Compound  Space group  System  Method  Remark  Result  measured
WSO2  P4/mmm  -  DFT (LDA)  -  cell volume per atom 16.5 Å3/atom  -
(100) FeB-type TiSi surface  Pnma  t_film = 6.5 Å  DFT (r2SCAN)  -  ionization potential 2.96 eV  -
cubic RbCdF3  -  neutral Cd interstitial, vs. pure elements, 40 atoms/cell  DFT (PBEsol)  -  defect formation energy 2.86 eV  -
1T-TaS2  -  2D form, 3-layer slab  PBE+D3(BJ)  -  DOS within ~0.2 eV of EF 0.479 states/eV per atom  -
SiGe  R-3m  P substituting for Ge (next to 4 Ge), 1 in 16  PET-OMAD-S (machine-learned potential)  -  energy of substitution 0.35 eV  -
SrCaTi2O6  I-42m  -  DFT (PBEsol)  doubtful: the cell and its end members may not have kept one structure  ΔH_mix relative to SrTiO3 (I4/mcm) and CaTiO3 (I4/mcm) 6.355 meV atom⁻¹  -
ordered Sn0.125Si0.875  P-43m  neutral Sn-site vacancy, 32-atom cell, Sn-rich growth conditions  DFT (PBEsol)  doubtful  defect formation energy 3.23 eV  -
(010) BiSI surface  Pnma  t_film = 4.2 Å  PW91  -  CBM depth below vacuum 4.51 eV  BiSI (Pnma): electron affinity 4.3 eV (film, nanostructure, UPS ionisation energy minus optical gap)
ordered Sb2S1.5Te1.5  -  neutral S on the Te site (site 1 of 3) in a sheet, simulation box of 20 atoms  HSE06@PBE  -  calculated widest band gap in the vicinity of the Fermi level 1.356 eV; calculated ε(lowest unoccupied) − ε(highest occupied) 1.356 eV  -
PtPdSi  Amm2  neutral Si-site vacancy (next to 5 Pd and 4 Pt), vs. pure elements, 36 atoms/cell  SevenNet-l3i5 (machine-learned potential)  -  defect formation energy 1.93 eV  -
Li6Cl5Br  P2/m  neutral Cl-site vacancy (site 2 of 3), simulation box of 24 atoms  PBE+D3(BJ)  -  M_tot per cell 1 μ_B; maximum site-projected spin moment 0.251 μ_B  -
TaTe2  P63/mmc  -  DFT (LDA)  -  DOS within ~0.4 eV of EF 0.671 states/eV per atom  -
(001) WMo2 surface  Fmmm  t_film = 13.3 Å  DFT (r2SCAN)  -  workfunction 4.58 eV  -
Al2Cu  P-3m1  (10-10) surface, 7.5 Å film  DFT (PBEsol)  doubtful: it includes the strain energy of another functional's geometry  specific surface energy 1.28 J/m²  -
TiWMo2Al12  P-1  -  DFT (PBEsol)  doubtful: it includes the strain energy of another functional's geometry  formation enthalpy -0.29 eV atom⁻¹  -
(010) orthorhombic CrAs surface  -  t_film = 7.2 Å  DFT (PBE)  -  magnetic moment 1.34 μ_B/atom  -
cubic SrTiO3  -  Sn at the Ti position, 1 in every 8 substituted  DFT (LDA)  -  energy of substitution 5.17 eV  -
Hf2ZrTiN4  Cmmm  O substituting for N (next to 4 Hf, 1 Ti and 1 Zr), 25% O  DFT (PBEsol)  -  DOS within ~0.4 eV of EF 0.373 states/eV per atom  -
brookite TiO2  -  -  DFT (LDA)  -  formation enthalpy -3.40 eV atom⁻¹  formation enthalpy -941.8 kJ/mol (brookite, 298 K)
VO2  -  (100) surface slab, thickness ≈ 9 Å  DFT (PBE)  -  DOS within ~0.2 eV of EF 0.402 states/eV per atom; spin polarisation in the vicinity of the Fermi level 97.68 %; maximum site-projected spin moment 1.075 μ_B  -
PbMg5TeSSe4  Cm  -  DFT (r2SCAN)  -  avg. distance from S to its 3 NNs 2.463 angstrom; avg. distance from Te to its 3 NNs 2.725 angstrom  -
GeO2  P6322  -  DFT (PBE)  -  maximum zone-centre phonon frequency ω_max of the modelled cell 1030 cm^-1  -
(010) HfSiO4 surface  Cmmm  t_film = 13.1 Å  HSE06@PBE  -  calculated VBM–CBM gap 3.49 eV  bulk HfSiO4 (amorphous): band gap 6.0 eV
MoSTe  P-3m1  2D form, 1 monolayer  PBE+D3(BJ)  -  mean NN distance 2.517 angstrom; vertical distance between the top and bottom atoms 3.389 angstrom; unit cell dimension a 3.321 angstrom  -